Calculated properties

Experimentally, CdSe0.25S0.75 (alloy, P63mc) has a refractive index of 2.32 (film, transmission). With r2SCAN, we obtain for monoclinic Cd4S3Se (Pm) a lowest zone-centre optic mode frequency (negative when imaginary) of 36.27 1/cm, a ⟨ε_∞⟩ of 5.771 and an isotropically averaged refractive index n(λ → ∞) of 2.402.
With r2SCAN, we obtain for trigonal PbGe11 (lead germanide) (P3m1) a lowest zone-centre optic mode frequency (negative when imaginary) of 28.19 1/cm.
With MACE-MPA-0 (machine-learned potential), we obtain for monoclinic ScCu2InO4 (scandium copper indium oxide) (C2/m) a lowest zone-centre optic mode frequency (negative when imaginary) of 80.61 1/cm.
With PET-OMAD-S (machine-learned potential), we obtain for trigonal TaV2RuCN3 (P3m1) a lowest zone-centre optic mode frequency (negative when imaginary) of 94.66 1/cm.